Computed values

| Crystal | Space group | System | Method | Remark | Result | measured |
|---|---|---|---|---|---|---|
| cubic gallium mononitride(110) slab | - | slab thickness = 9.5 Å | PBEsol+D3 | doubtful: it includes the strain energy of another functional's geometry | specific surface energy 2.34 J/m2 | - |
| Si3Ge5 | P-43m | - | GGA-PBE | - | computed largest spacing between adjacent energy levels near the Fermi level 0.246 eV; computed energy gap between occupied and unoccupied states 0.246 eV | - |
| SnGeO4 | - | (010) film, about 7 Å thick (on the ordered crystal's own axes), with S for the outermost O | AM05 | - | E_vac − EF 5.54 eV | - |
| Ru1 Si3 W2 Zr3 | Amm2, orthorhombic | - | r2SCAN meta-GGA | doubtful: it includes the strain energy of another functional's geometry | mixing energy relative to ZrRuSi and ZrWSi in the P-62m structure -31.41 meV per atom | - |
| In2AlNAs2 | Imm2 | (100) surface, 5.8 Å film | GGA-PBE | - | E_vac − E_CBM 4.58 eV | - |
| GeSiCSn | P3m1 | neutral Sn vacancy (site 2 of 3), 36-atom cell | GGA-PBE | - | mean density of states in a window of roughly ±0.4 eV centred on EF 0.136 states/eV per atom | - |
| ordered HgSe0.5Te0.5(11-20) slab | R3m, rhombohedral | slab thickness = 4.6 Å | GGA-PBE | - | IP 5.24 eV | - |
| Ge2 S1 Se2 Sn1 | P3m1, trigonal | neutral Sn_{Ge} center (next to 3 S and 3 Se), simulation box of 24 atoms | GGA-PBE | doubtful: the k-points may have missed a band edge, or a crossing of bands | computed energy gap between occupied and unoccupied states 0.144 eV | - |
| HfTiO4 | C2/m | - | MACE-MPA-0 (machine-learned potential) | - | volume 13.1 A^3/atom | - |
| scheelite-type yttrium vanadate(001) slab | - | slab thickness = 8.5 Å | GGA-PBE | - | E_vac − E_CBM 4.62 eV | - |
| K2 Sn1 Te3(001) slab | Cmce, orthorhombic | slab thickness = 13.3 Å | GGA-PBE | - | specific surface energy 0.15 J/m2 | - |
| diamond cubic Si | Fd-3m | (001) surface, 16.3 Å film, hydrogen-capped | GGA-PBEsol | - | E_vac − E_CBM 4.03 eV | - |
| SnPS3 | R-3 | sheet, 2 layers | DFT-LDA | - | E_vac − E_CBM 4.21 eV | - |
| PdF2-type magnesium difluoride(001) slab | - | slab thickness = 10.0 Å | GGA-PBE | - | computed minimum direct band gap 5.446 eV | bulk MgF2 (P42/mnm): band gap 12.0 eV |
| Ge1 Hf3 O8 | C2/m, monoclinic | - | GGA-PBEsol | - | average distance between Hf and its 6 nearest neighbours 2.070 angstrom | - |
| argutite (germanium(IV) oxide) | - | (001)-oriented surface, slab thickness = 8.7 Å | GGA-PBEsol | doubtful: it includes the strain energy of another functional's geometry | specific surface energy 2.20 J/m2 | - |
| ordered Pt3Ge0.5Sn0.5 | P4/mmm, tetragonal | - | GGA-PBE | - | computed electronic band gap 0.00 eV | - |
| Ag2S | Cmcm | Cd substituting for Ag (3-fold site), 1 in 16 | PBE+D3(BJ) | - | computed largest spacing between adjacent energy levels near the Fermi level 0.230 eV; computed energy gap between occupied and unoccupied states 0.000 eV | undoped Ag2S (P21/c): band gap 1.06 eV |
| S1 Se1 Sn1 | Cm, monoclinic | sheet, 2-layer | HSE06@PBE | doubtful | E_vac − E_CBM 4.94 eV | - |
| β-Nb2N | P-31m | - | PET-OMAD-S (machine-learned potential) | - | E_form -1.07 eV atom⁻¹ | formation enthalpy -255.6 kJ/mol (298.15 K, combustion bomb calorimetry) |
| Bi1 Sb1 Te3 | R3m, rhombohedral | sheet, 3-layer | HSE06@PBE | doubtful | E_vac − E_CBM 4.30 eV | - |
| Ag2AlGaAs2I2 | C2 | (100) surface, 15.3 Å film | GGA-PBEsol | - | specific surface energy 0.46 J/m2 | - |
| ordered Cd0.5Hg0.5S(100) slab | Pmn21, orthorhombic | slab thickness = 4.2 Å | r2SCAN meta-GGA | - | specific surface energy 0.27 J/m2 | - |
| tellurium | - | (10-11) film, approx. thickness 10 Å, S instead of the outermost Te | DFT-LDA | - | IP 5.52 eV | - |